Crystal; Space group; Case; Theory; Remark; Result; expt.
MgGa₂P₂; R3̄m, no. 166; -; MACE-MPA-0 (machine-learned potential); -; cell volume per atom 19.8 A^3/atom; -
SiGe; P3m1; +1.5% biaxial strain in the (0001) plane, other dimensions held; GFN1-xTB (tight binding); -; softest optical mode frequency at q = 0 (negative if unstable) 59.81 cm^-1; -
KLaFeTaO6; F-43m; -; PET-OMat-S (machine-learned potential); -; cell volume per atom 12.4 A^3/atom; -
Rb5Ag3; P3m1; on the lattice of K5Ag3; PBE; -; density of states within about 0.2 eV of the Fermi energy 0.528 states/eV per atom; -
MnN; I4̄m2, no. 119; +0.75% biaxial strain in the (001) plane; PBE; -; calculated E_gap 0.00 eV; -
In₄N₃As; Amm2, no. 38; +2% biaxial strain in the (010) plane, other dimensions held; LDA; -; "density of states within about 0.2 eV of the Fermi energy 0.118 states/eV per atom; elastic strain energy 10.18 meV per atom; mean in-plane stress σ_∥ (positive = tensile) 4.334 GPa"; -
CdSnO₂; P4/nmm, no. 129; at 1.5 GPa; optB88-vdW; -; cell volume per atom 16.7 A^3/atom; -
wurtzite ZnO; P6₃mc, no. 186; +1% uniaxial strain along [0001], other dimensions held; PBE; without LO-TO splitting; ω_max(Γ) 504 cm^-1; ZnO (P63mc): highest zone-centre phonon = 552 cm⁻¹ (the silent B1 mode, at 10 K, by inelastic neutron scattering, on a single crystal)
Ba₃HfPb₂O₉; Amm2, no. 38; -; PBE; doubtful: it includes the strain energy of another functional's geometry; formation energy per atom -2.25 eV/atom; -
epsilon-HfH₂; I4/mmm, no. 139; -; rev-vdW-DF2; -; softest optical mode frequency at q = 0 (negative if unstable) 1055 cm^-1; -
NiAlF₅; C2/m, no. 12; -0.8% biaxial strain in the (001) plane; PBEsol; -; "length of lattice vector a 6.992 Å; unit-cell edge length b 7.393 Å; c 3.472 Å; D_calc 3.851 g/cm³; mean NN distance 1.804 Å; d_min(Al–first shell) 1.736 Å"; -
InGaAlSb₃; Imm2, no. 44; +3% shear strain between [010] and [100]; PET-OMat-S (machine-learned potential); -; softest optical mode frequency at q = 0 (negative if unstable) 43.49 cm^-1; -
HfSe2; P42/nmc; -; PET-OMat-S+D3(BJ) (machine-learned potential); -; cell volume per atom 23.4 A^3/atom; -
PbZnI₄; P3m1, no. 156; +2.4% biaxial strain in the (0001) plane; HSE06@PBE; -; calculated E_gap 2.10 eV; -
Sr₂ZrN₂F₂; I4/mmm, no. 139; at 10 GPa; PBEsol; -; "length of lattice vector a 4.201 Å; c 12.05 Å; D_calc 5.193 g/cm³; mean NN distance 2.191 Å; average distance from the Zr site to its 6 nearest neighbors 2.124 Å"; -
ordered In₀.₅Ga₀.₅Se; -; two-dimensional crystal, +2% biaxial strain in its plane; PBEsol; -; "mean NN distance 2.571 Å; z_max − z_min of the atomic positions 5.019 Å; d_min(In–first shell) 2.605 Å; maximum first-shell In–neighbour separation r_max 2.624 Å"; -
InGaSbCl; P3m1, no. 156; at 3 GPa; vdW-DF-C09; -; density of states within about 0.2 eV of the Fermi energy 0.342 states/eV per atom; -
In₂Hf₂O₇; C2/m, no. 12; on the lattice of In2Ge2O7; PBE; doubtful; reciprocal of the direction-averaged inverse hole effective mass 1.533 m0; -
Ti₄C₃N; Pm3̄m, no. 221; -; GFN1-xTB (tight binding); -; softest optical mode frequency at q = 0 (negative if unstable) 225.2 cm^-1; -
Pd4GeSi; P-6m2; -; PBE; -; formation energy per atom -0.44 eV/atom; -
ordered W₀.₅Mo₀.₅Se₁.₅Te₀.₅; -; two-dimensional crystal; HSE03; doubtful; E_vac − E_CBM 3.88 eV; -
BaAlBO₃F₂; P6̄2c, no. 190; -; r2SCAN; -; cell volume per atom 12.1 A^3/atom; BaAlBO3F2 (P63/m): volume = 12.12 Å³/atom (diffraction)
Zn3Sb2; Pn-3m; -; r2SCAN; -; "D_calc 5.899 g/cm³; mean NN distance 2.719 Å; length of lattice vector a 6.279 Å; average distance from the Sb site to its 6 nearest neighbors 2.719 Å"; Zn3Sb2 (orthorhombic): density = 6.33 g/cm³
Pb₂CGe; P6₃mc, no. 186; -; PBE; -; "length of lattice vector a 4.111 Å; c 14.19 Å; D_calc 7.982 g/cm³; mean NN distance 2.463 Å; d_min(C–first shell) 2.342 Å; maximum first-shell C–neighbour separation r_max 2.459 Å"; -